First-principles data

Formula; Symmetry; System; Theory; Remark; Result; experimental value
Zr₂Ti₄TaMoGe₄; I4mm; -; SCAN; -; computed VBM–CBM gap 0.00 eV; -
Cu₄Zn₃Al₂; P-3m1; (10-10)-oriented surface, t_film = 7.2 Å; r2SCAN; doubtful: the cells may differ in a second way, such as a distortion that only some of them made, so their differences needn't come from the stated change; vacuum work function 4.42 eV; -
Fe₃Sn₄; C2/m; neutral interstitial Sn (Snᵢ), 28-atom supercell, Fe-rich conditions; r2SCAN; doubtful: it includes the strain energy of another functional's geometry; formation energy 2.78 eV; -
Cs₄IrRhBr₁₀; I4/mmm; -; PBEsol; -; volume per atom 35.9 Å3/atom; -
tantalum (Ta); P6₃/mmc; -; PET-OMat-S (machine-learned potential); -; volume per atom 18.8 Å3/atom; Ta (P-421m): volume 18.41 Å³/atom (diffraction)
Si₃Ge₂Sn; Pmm2; neutral Si vacancy defect (VSi) (site 3 of 6), 24-atom supercell; r2SCAN; -; "mean outward relaxation of the nearest neighbours around the defect -0.129 Å; max. displacement of host atoms 0.947 Å"; -
Mg2HfZn3; -; (101) film, about 12 Å thick ({310} on the underlying cubic axes), with Li for the outermost Mg; PBEsol; -; electronic DOS in a window of about ±0.2 eV centered on the Fermi energy 0.541 states/eV per atom; -
Ti₄Ir₂Co₄NiPtAl₄; I-42m; -; N12; -; "spin polarisation near the Fermi level 12.12 %; maximum atom-resolved spin moment 0.781 Bohr magnetons; formation energy referenced to the P-4m2 phases of Ti₂IrCo₂PtAl₂ and Ti₂IrCo₂NiAl₂ 1.338 meV per atom"; -
AgGaSeTe; I2₁2₁2₁; -; r2SCAN; -; "computed largest gap near E_F 0.791 eV; computed gap between the highest occupied and lowest unoccupied levels 0.791 eV"; -
HfSn₃S₂Se₆; P2/m; Cl dopant on a S site (ClS), 1-in-4 replacement; MS-B86bl; doubtful: it includes the strain energy of another functional's geometry; substitutional energy -0.47 eV; -
ZrTiSn; I4/mmm; -; PET-OMat-S (machine-learned potential); -; E_form -0.45 eV atom⁻¹; -
Nb₄AlGeC₂; P-6m2; -; r2SCAN; -; electronic DOS in a window of about ±0.2 eV centered on the Fermi energy 0.352 states/eV per atom; -
Ge4Se3Te; Pm; neutral Se-on-Te antisite, 32-atom cell, from the pure elements; SCAN; doubtful: it includes the strain energy of another functional's geometry; formation energy -0.49 eV; -
Mg₃Au₄Zn; P4/mmm; (110)-oriented surface, t_film = 9.2 Å; r²SCAN+SOC; -; electronic DOS in a window of about ±0.2 eV centered on the Fermi energy 0.273 states/eV per atom; -
Cu2HgSiSe2Te2; Fmm2; -; r2SCAN; doubtful: the gap is so narrow that the bands may be crossed or inverted; computed E_g (direct) 0.277 eV; -
V₉W; P2₁/m; (010)-oriented surface, t_film = 8.4 Å; MACE-MPA-0 (machine-learned potential); -; surface energy γ 2.53 J/m²; -
Ti₂Ir₂NiCuAl₂; P-4m2; neutral Ti antisite on the Cu site (TiCu), 32-atom supercell; r2SCAN; -; "mean outward relaxation of the nearest neighbours around the defect 0.042 Å; max. displacement of host atoms 0.065 Å"; -
BaPdIn; C2/m; -; r2SCAN; -; volume per atom 29.4 Å3/atom; -
Hf2GeSb; P63/mmc; Ga substituting for Ge, 1 in 8; PBEsol; -; electronic DOS in a window of about ±0.4 eV centered on the Fermi energy 0.481 states/eV per atom; -
La₅Ag₄Cu; P4/mmm; (101)-oriented surface, t_film = 10.8 Å; vdW-DF-cx; doubtful: it includes the strain energy of another functional's geometry; surface energy γ 1.28 J/m²; -
Co₅Pt₂; C2/m; (001)-oriented surface, t_film = 11.4 Å; EAM (force field); -; surface energy γ 2.67 J/m²; -
Al5NP3As; Imm2; (100) surface, 3.8 Å film; PBEsol; -; electron affinity 4.12 eV; -
tetragonal BaO2; I4/mmm; -; HSE06; -; "computed largest gap near E_F 3.721 eV; computed gap between the highest occupied and lowest unoccupied levels 3.721 eV"; -
RuSn₂; I4/mcm; -; HISS; -; bulk modulus B_0 150 GPa; -